We ran GGA-PBEsol on ordered AlAs₀.₇₅Sb₀.₂₅ [No. 25] and found that its Voigt–Reuss–Hill shear modulus is 36.25 GPa, its modulus of elasticity (Hill average) is 92.06 GPa, its ν (Hill average) is 0.270, its hardness (Vickers, empirical estimate) is 5.474 GPa, its polycrystalline longitudinal sound velocity is 5.455 km/s and its transverse elastic wave velocity in the polycrystal is 3.062 km/s. When Ga₃BNP₃ [No. 38] is calculated with MACE-MPA-0 (machine-learned potential), the Voigt–Reuss–Hill shear modulus is 36.23 GPa, the modulus of elasticity (Hill average) is 91.79 GPa, the ν (Hill average) is 0.267, the hardness (Vickers, empirical estimate) is 5.471 GPa, the polycrystalline longitudinal sound velocity is 5.184 km/s and the transverse elastic wave velocity in the polycrystal is 2.924 km/s. In experiments on BN (cubic, F-43m), the shear modulus is 405 GPa (polycrystal, 298 K, binderless sintered, grain size 2-12 um). In experiments on BN (hexagonal, P63/mmc), the Young's modulus is 33.78 GPa (ceramic, 298 K, hot-pressed, perpendicular to pressing). We ran rVV10 on BN [No. 187] and found that its Voigt–Reuss–Hill shear modulus is 92.88 GPa, its modulus of elasticity (Hill average) is 227.0 GPa, its C11 is 864.9 GPa, its C12 is 190.6 GPa, its C13 is -1.05 GPa and its C33 is 36.43 GPa. When ordered GaTe₀.₅Se₀.₅ [No. 156] is calculated with PET-OMat-S+D3(BJ) (machine-learned potential), the Voigt–Reuss–Hill shear modulus is 17.36 GPa, the modulus of elasticity (Hill average) is 43.33 GPa, the C11 is 78.03 GPa, the C12 is 22.62 GPa, the C13 is 11.48 GPa and the C33 is 34.70 GPa. When ordered Pt₂Ge₀.₅Si₀.₅ [No. 12] is calculated with PET-OMAD-S (machine-learned potential), the Voigt–Reuss–Hill shear modulus is 53.12 GPa and the modulus of elasticity (Hill average) is 146.6 GPa. When Cs₃TaO₈ [No. 121] is calculated with MACE-MPA-0 (machine-learned potential), the Voigt–Reuss–Hill shear modulus is 13.57 GPa, the modulus of elasticity (Hill average) is 35.77 GPa, the C11 is 61.27 GPa, the C12 is 21.09 GPa, the C13 is 20.20 GPa and the C33 is 51.20 GPa. When InGa₂Al₂As₅ [No. 160] is calculated with PET-MAD-S 1.6+D3(BJ) (machine-learned potential), the Voigt–Reuss–Hill shear modulus is 36.50 GPa, the modulus of elasticity (Hill average) is 92.34 GPa, the C11 is 120.3 GPa, the C12 is 40.58 GPa, the C13 is 33.36 GPa and the C33 is 133.8 GPa. We ran GGA-PBE on ordered InAs₀.₂₅P₀.₇₅ [No. 215] and found that its Voigt–Reuss–Hill shear modulus is 29.59 GPa, its modulus of elasticity (Hill average) is 75.63 GPa, its C11 is 83.02 GPa, its C12 is 43.70 GPa, its C44 is 38.91 GPa and its ν (Hill average) is 0.278. As measured, GaAs (F-43m) has a shear modulus of 46.6 GPa, a Young's modulus of 117 GPa, a C11 of 118.1 GPa (zincblende, single crystal, pure), a C12 of 53.8 GPa (zincblende, 300 K, recommended value), a C44 of 59 GPa (cubic, single crystal, 298 K, adiabatic) and a Poisson's ratio of 0.24. When GaAs is calculated with GGA-PBEsol, the Voigt–Reuss–Hill shear modulus is 43.01 GPa, the modulus of elasticity (Hill average) is 107.0 GPa, the C11 is 109.6 GPa, the C12 is 49.62 GPa, the C44 is 54.79 GPa and the ν (Hill average) is 0.244. We ran PET-MAD-S 1.6 (machine-learned potential) on Sr2PbAl3Ge3H3 [R3] and found that its Voigt–Reuss–Hill shear modulus is 30.88 GPa, its modulus of elasticity (Hill average) is 75.57 GPa, its highest Γ-point phonon frequency of the simulation cell is 1367 cm-1, its ν (Hill average) is 0.224, its polycrystalline longitudinal sound velocity is 4.245 km/s and its transverse elastic wave velocity in the polycrystal is 2.533 km/s. When InGa2PAs2 [I-4m2] is calculated with PET-OMat-S (machine-learned potential), the Voigt–Reuss–Hill shear modulus is 33.68 GPa, the modulus of elasticity (Hill average) is 85.01 GPa, the C11 is 109.9 GPa, the C12 is 23.32 GPa, the C13 is 44.50 GPa and the C33 is 91.62 GPa. When YGaPb [No. 189] is calculated with SevenNet-0 (machine-learned potential), the Voigt–Reuss–Hill shear modulus is 6.26 GPa, the modulus of elasticity (Hill average) is 18.09 GPa, the C11 is 62.55 GPa, the C12 is 53.88 GPa, the C13 is 48.52 GPa and the C33 is 69.90 GPa. We ran r²SCAN on ordered Sn₀.₁₂₅Ge₀.₁₂₅Si₀.₇₅ [No. 8] and found that its Voigt–Reuss–Hill shear modulus is 59.22 GPa, its modulus of elasticity (Hill average) is 144.0 GPa, its mixing energy relative to GeSi₃ and SnSi₃ in the C2/m structure is 3.306 meV per atom, its ν (Hill average) is 0.216, its hardness (Vickers, empirical estimate) is 8.942 GPa and its polycrystalline longitudinal sound velocity is 6.935 km/s. We ran GFN1-xTB (tight binding) on Co₂NiPtSi₈ [No. 10] and found that its Voigt–Reuss–Hill shear modulus is 14.09 GPa, its modulus of elasticity (Hill average) is 40.79 GPa, its highest Γ-point phonon frequency of the simulation cell is 380.6 cm-1, its ν (Hill average) is 0.447, its polycrystalline longitudinal sound velocity is 5.152 km/s and its transverse elastic wave velocity in the polycrystal is 1.594 km/s. We ran SevenNet-0 (machine-learned potential) on KNaAg₂Se₂ [No. 8] and found that its Voigt–Reuss–Hill shear modulus is 6.36 GPa, its modulus of elasticity (Hill average) is 16.88 GPa and its highest Γ-point phonon frequency of the simulation cell is 217.6 cm-1. When Nb₆AsP₅ [No. 44] is calculated with SevenNet-l3i5 (machine-learned potential), the Voigt–Reuss–Hill shear modulus is 97.80 GPa and the modulus of elasticity (Hill average) is 248.8 GPa. We ran Stillinger-Weber (force field) on Cd₁₂Se₉Te₂S [No. 8] and found that its Voigt–Reuss–Hill shear modulus is 29.43 GPa, its modulus of elasticity (Hill average) is 74.28 GPa, its highest Γ-point phonon frequency of the simulation cell is 345.4 cm-1, its mixing energy relative to Cd₄Se₃Te and Cd₄Se₃S in the Cm structure is -0.994 meV per atom, its ν (Hill average) is 0.262 and its polycrystalline longitudinal sound velocity is 3.996 km/s. When Mg₃Cd₄Hg₂Zn₃S₁₂ [No. 157] is calculated with PET-MAD-S 1.6 (machine-learned potential), the Voigt–Reuss–Hill shear modulus is 19.13 GPa, the modulus of elasticity (Hill average) is 51.96 GPa, the highest Γ-point phonon frequency of the simulation cell is 374.7 cm-1 and the mixing energy relative to MgCd₂ZnS₄ and MgHg₂ZnS₄ in the P3m1 structure is 0.215 meV per atom. We ran LDA on ordered Sn₀.₅Si₀.₅O₂ [No. 65] and found that its Voigt–Reuss–Hill shear modulus is 133.8 GPa and its modulus of elasticity (Hill average) is 342.2 GPa. When V₂WTa₃C₆ [No. 174] is calculated with PET-OMAD-S (machine-learned potential), the Voigt–Reuss–Hill shear modulus is 123.8 GPa, the modulus of elasticity (Hill average) is 322.4 GPa, the C11 is 396.9 GPa, the C12 is 217.7 GPa, the C13 is 148.8 GPa and the C33 is 633.9 GPa. When In4SbAs3 [P-43m] is calculated with PET-OMAD-S (machine-learned potential), the Voigt–Reuss–Hill shear modulus is 24.68 GPa, the modulus of elasticity (Hill average) is 63.86 GPa, the mixing energy relative to InSb and InAs in the F-43m structure is 14.29 meV per atom, the ν (Hill average) is 0.294, the hardness (Vickers, empirical estimate) is 3.727 GPa and the polycrystalline longitudinal sound velocity is 3.880 km/s. When MnFe₂Co [No. 156] is calculated with PET-OMat-S (machine-learned potential), the Voigt–Reuss–Hill shear modulus is 129.2 GPa, the modulus of elasticity (Hill average) is 288.1 GPa, the C11 is 294.9 GPa, the C12 is 32.37 GPa, the C13 is 26.55 GPa and the C33 is 368.0 GPa. When InB₂AlP₄ [No. 38] is calculated with PET-MAD-S 1.6 (machine-learned potential), the Voigt–Reuss–Hill shear modulus is 67.26 GPa, the modulus of elasticity (Hill average) is 165.9 GPa, the highest Γ-point phonon frequency of the simulation cell is 671.4 cm-1, the ν (Hill average) is 0.233, the hardness (Vickers, empirical estimate) is 10.16 GPa and the polycrystalline longitudinal sound velocity is 7.371 km/s. When BaSrSi₂N₄ [No. 36] is calculated with PET-MAD-S 1.6 (machine-learned potential), the Voigt–Reuss–Hill shear modulus is 31.55 GPa, the modulus of elasticity (Hill average) is 85.93 GPa, the highest Γ-point phonon frequency of the simulation cell is 1078 cm-1, the mixing energy relative to BaSiN₂ and SrSiN₂ in the Cmce structure is 12.99 meV per atom, the ν (Hill average) is 0.362 and the polycrystalline longitudinal sound velocity is 5.500 km/s.